Calculated properties

With GGA-PBEsol, we obtain for rhombohedral CsRb2Au3Sb2 (R-3m) a B_0 of 20 GPa.
Calculations on hexagonal Ta2Nb2MoP5 (P-6m2) (P-6m2 configuration, 13% heteroatomic pairs) with r²SCAN yield a density of electronic states g(E) within roughly 0.4 eV on either side of the Fermi level of 0.286 states/eV per atom.
Calculations on cubic Rb2CdZnF6 (Fm-3m) with HSE yield an average volume per atom of 15.9 Å³/atom.
Calculations on wurtzite ZnO (P63mc) (-1.2% biaxial strain in the (10-10) plane) with SCAN+rVV10 yield an average volume per atom of 11.6 Å³/atom. In the lab, unstrained ZnO (P63mc) shows a volume of 11.80 Å³/atom (diffraction).